{"compound": "cadmium metatantalate (CdTa2O6)", "space_group": "No. 12", "method": "PBEsol", "volume per atom [Å³ per atom]": 13}
{"compound": "InB3Sb4", "space_group": "No. 8", "method": "HISS", "volume per atom [Å³ per atom]": 21}
{"compound": "Zr2SiGeO8", "space_group": "No. 119", "method": "PBEsol", "volume per atom [Å³ per atom]": 11}
{"compound": "HfCdN2", "space_group": "No. 166", "system": "(0001) biaxial strain, ε = +1.6%", "method": "r2SCAN", "volume per atom [Å³ per atom]": 13}
{"compound": "AgPdZn3", "space_group": "No. 15", "method": "r2SCAN+rVV10", "volume per atom [Å³ per atom]": 14}
{"compound": "Hg4Se3S", "space_group": "Amm2", "system": "at 4 GPa", "method": "Stillinger-Weber (force field)", "volume per atom [Å³ per atom]": 27}
{"compound": "rock salt yttrium mononitride", "space_group": "No. 225", "system": "uniaxially strained by +3% along [001]", "method": "HSE06", "volume per atom [Å³ per atom]": 15, "experiment": "unstrained YN (Fm-3m): volume = 14.65 Å³/atom (diffraction)"}
{"compound": "AsAt3", "space_group": "No. 148", "system": "at 6 GPa", "method": "r2SCAN+D3(BJ)", "volume per atom [Å³ per atom]": 33}
{"compound": "1T-PtS2", "space_group": "P-3m1", "method": "GFN1-xTB (tight binding)", "volume per atom [Å³ per atom]": 16, "experiment": "volume = 18.26 Å³/atom (diffraction)"}
{"compound": "CdMgLa10", "space_group": "No. 139", "method": "MACE-MPA-0 (machine-learned potential)", "volume per atom [Å³ per atom]": 35}
{"compound": "CuAg2", "space_group": "No. 194", "method": "PBEsol", "volume per atom [Å³ per atom]": 15}
{"compound": "CrSn4", "space_group": "Im-3m", "method": "LDA", "volume per atom [Å³ per atom]": 24}
{"compound": "B4N3P", "space_group": "No. 8", "system": "(001) biaxial strain, ε = -1.5%", "method": "PBEsol", "volume per atom [Å³ per atom]": 7}
{"compound": "Nb2BAs", "space_group": "P63/mmc", "method": "HISS", "volume per atom [Å³ per atom]": 15}
{"compound": "3R-indium(II) selenide", "system": "at 3 GPa", "method": "r2SCAN+D3(BJ)", "volume per atom [Å³ per atom]": 27}
{"compound": "Nb4Ta3", "space_group": "No. 139", "system": "(110) biaxial strain, ε = -1.5%", "method": "r2SCAN+D3(BJ)", "volume per atom [Å³ per atom]": 18}
{"compound": "BaSrAgBi", "space_group": "F-43m", "system": "at 4 GPa", "method": "r2SCAN", "volume per atom [Å³ per atom]": 32}
{"compound": "Pd3FeCu2", "space_group": "P4/mmm", "method": "BLYP", "volume per atom [Å³ per atom]": 15}
{"compound": "Sn2CdZnO6", "space_group": "No. 146", "method": "r2SCAN", "volume per atom [Å³ per atom]": 12}
{"compound": "Ga2AlP2Bi", "space_group": "No. 44", "method": "PBEsol", "volume per atom [Å³ per atom]": 23}
{"compound": "Nb7Ta", "space_group": "No. 123", "method": "HSE06", "volume per atom [Å³ per atom]": 18}
{"compound": "Mg2Pb2S3Se", "space_group": "R3m", "method": "SOGGA", "volume per atom [Å³ per atom]": 28}
{"compound": "Pb4STe3", "space_group": "C2/m", "system": "-0.75% uniaxial strain along [010]", "method": "r2SCAN", "volume per atom [Å³ per atom]": 33}
{"compound": "RuSr2N2", "space_group": "No. 139", "method": "MACE-MPA-0 (machine-learned potential)", "volume per atom [Å³ per atom]": 19}
{"compound": "SnCu3Ca2", "space_group": "No. 166", "method": "SevenNet-l3i5 (machine-learned potential)", "volume per atom [Å³ per atom]": 20}
{"compound": "Cu2AuMg3", "space_group": "No. 164", "method": "PET-OMat-S (machine-learned potential)", "volume per atom [Å³ per atom]": 16}
{"compound": "Pt2NbS5Se", "space_group": "No. 156", "method": "rVV10", "volume per atom [Å³ per atom]": 20}
{"compound": "Sn2GeSi9", "space_group": "No. 156", "method": "rMS-RPBEl", "volume per atom [Å³ per atom]": 23}
{"compound": "Si2CSn", "space_group": "No. 42", "method": "PBEsol", "volume per atom [Å³ per atom]": 19}
{"compound": "Ga2In3As5", "space_group": "No. 160", "system": "(0001) biaxial strain, ε = +1.5%", "method": "N12", "volume per atom [Å³ per atom]": 26}
{"compound": "GaZnAgSr", "space_group": "No. 8", "method": "HSE06", "volume per atom [Å³ per atom]": 24}
{"compound": "Co3IrNb2", "space_group": "No. 166", "method": "PET-OMat-S (machine-learned potential)", "volume per atom [Å³ per atom]": 14}